tetragonal Nb5Si3 (I4/mcm)
functional: DFT (r2SCAN)
average volume per atom: 16.1 Å³/atom
experimental value: volume = 15.91 Å³/atom (diffraction)

monoclinic W3TeS5 (Pm)
functional: r2SCAN+rVV10
average volume per atom: 19.7 Å³/atom